How well do first-principles methods describe Ba5Ge3 (P4/ncc)?

### Lattice constant c
| source | value | notes |
|---|---|---|
| DFT (PBEsol) | 16.42 Å | calculated |
| expt. | 16.554 Å | 298 K, diffraction |

### Lattice constant a
| source | value | notes |
|---|---|---|
| DFT (PBEsol) | 8.434 Å | calculated |
| expt. | 8.519 Å | 298 K, diffraction |

### Volume
| source | value | notes |
|---|---|---|
| r2SCAN meta-GGA | 38.21 Å³/atom | calculated |
| DFT (PBEsol) | 36.06 Å³/atom | calculated |
| expt. | 37.54 Å³/atom | 298 K, diffraction |